First-principles data

Formula	Space group	System	Theory	Remark	Result	expt.
Ta4Nb3C7	R-3m	Ge substituting for C (site 2 of 4), 3.57% Ge	r2SCAN+SOC	-	density of states within about 0.4 eV of the Fermi level 0.318 states/eV per atom	-
Sr2SeBr2	-	S_Br defect in a sheet, 1/14 substitution	DFT (PBEsol)	-	net spin moment of the cell 1 μB; largest spin moment on one atom 0.607 μB	-
tetragonal NbScGe	No. 129	(001) face, 14.8 Å thick film	r2SCAN+SOC	-	density of states within about 0.2 eV of the Fermi level 0.866 states/eV per atom	-
tetragonal Al3IrFe2	No. 123	-	PBEsol+DMFT	-	largest lasting moment of a d shell in the paramagnet 0.506 μB; largest instantaneous moment of a d shell 1.690 μB; mass enhancement of the quasiparticles 1.621	-
orthorhombic Al3CuLa	No. 42	-	SG4	-	volume 19 Å³ per atom	-
tetragonal Mo4W5Ta	No. 123	(110) face, 8.9 Å thick film	BEEF-vdW	-	work function 4.9 eV	-
rhombohedral Al2Bi2SrO7	No. 155	-	DFT (LDA)	-	computed widest gap near the Fermi level 3.417 eV; computed gap between filled and empty levels 3.417 eV	-
HfSnGeSiO8	Imm2	-	SevenNet-l3i5 (machine-learned potential)	-	highest zone-centre vibration of the computed cell 834.6 cm⁻¹	-
tetragonal Zn2Ag5Ca2	No. 123	-	N12	-	density of states within about 0.4 eV of the Fermi level 0.395 states/eV per atom	-
orthorhombic PtNaCsAs2	No. 63	(100) face, 13.6 Å thick film	HISS	-	electron affinity 2.0 eV	-
La5Ru2	P-1	-	DFT (r2SCAN)	-	density of states within about 0.4 eV of the Fermi level 0.911 states/eV per atom	-
Cu3Au-type Pt3V	-	Ge_V defect, 1/8 substitution	DFT (LDA)	doubtful	net spin moment of the cell 8.816 μB	-
monoclinic ZnMg4S4Se	No. 8	-	DFT (PBEsol)	-	hole mass (harmonic mean over directions) 0.426 m_e	-
tetragonal Ga3Co4Ru	No. 123	-	BEEF-vdW	-	density of states within about 0.4 eV of the Fermi level 0.845 states/eV per atom; spin polarisation near the Fermi level 0.67 %; largest spin moment on one atom 0.609 μB	-
tetragonal NiFe8	No. 139	(110) face, 11.9 Å thick film	PBEsol+DMFT	-	largest lasting moment of a d shell in the paramagnet 2.526 μB; largest instantaneous moment of a d shell 2.748 μB	-
triclinic Al3Ga7	No. 2	Ge_Ga defect (site 4 of 4), 1/28 substitution	DFT (PBEsol)	doubtful: the cells may differ in a second way, such as a distortion that only some of them made, so their differences needn't come from the stated change	substitution energy 0.2 eV	-
tetragonal In5AgSe8	No. 111	-	DFT (r2SCAN)	-	computed band gap 0.6 eV	band gap = 1.1 eV (polycrystal, UV-vis absorption edge)
trigonal NiCo2La6	No. 162	-	DFT (r2SCAN)	-	density of states within about 0.2 eV of the Fermi level 0.991 states/eV per atom	-
triclinic RuW2Se4	No. 2	Br_Se defect (site 3 of 4), 1/16 substitution	MACE-MPA-0+D3(BJ) (machine-learned potential)	-	substitution energy 0.1 eV	-
AgBSe2	P-1	sheet, 1 layer	DFT (LDA)	doubtful: it includes the strain energy of another functional's geometry	formation energy 0.1 eV per atom	-
triclinic AuMg7C12	No. 1	two solute atoms near each other	DFT (PBEsol)	-	computed widest gap near the Fermi level 0.519 eV; computed gap between filled and empty levels 0.519 eV	-
L10 RhV	-	(101) face, 8.7 Å thick film	WC	-	density of states within about 0.2 eV of the Fermi level 1.237 states/eV per atom	-
Cs2PtCl4	P4/mmm	Cu substituting for Pt, 1 in 4	DFT (PBEsol)	-	net spin moment of the cell 1 μB; largest spin moment on one atom 0.485 μB	-
orthorhombic Ga3AgBa2	No. 69	Rb_Ba defect (next to 2 Ag and 10 Ga), 1/8 substitution	DFT (r2SCAN)	-	substitution energy 1.6 eV	-
MoRu6	C2/m	(001) surface, 11.9 Å film	MS1	-	density of states within about 0.2 eV of the Fermi level 1.105 states/eV per atom	-
BaAu4In6	P-6m2	Ag substituting for In (11-fold site), 1 in 18	MACE-MPA-0 (machine-learned potential)	-	substitution energy 0.3 eV	-
monoclinic AlPt6Y2	No. 12	(001) face, 6.0 Å thick film	DFT (r2SCAN)	-	density of states within about 0.2 eV of the Fermi level 0.551 states/eV per atom	-
hexagonal Cu4Hf3Si2	No. 189	-	DFT (r2SCAN)	-	density of states within about 0.4 eV of the Fermi level 0.313 states/eV per atom	-
Al2CuSc3	-	film with its surfaces parallel to the (101) planes, ~12 Å thick ({310} of the parent cubic lattice), outermost Al replaced by Mg	hybrid DFT (HSE06)	-	work function 3.1 eV	-
tetragonal Cu8Pt	No. 139	(001) face, 7.3 Å thick film	PET-MAD-S 1.6 (machine-learned potential)	-	surface energy 1.8 J/m²	-
hexagonal Nb2BGe	No. 194	Ga_Ge defect, 1/8 substitution	DFT (PBEsol)	-	density of states within about 0.4 eV of the Fermi level 0.432 states/eV per atom	-
triclinic Si2Sb2TeS5	No. 1	-	HSEsol	-	computed band gap 1.3 eV	-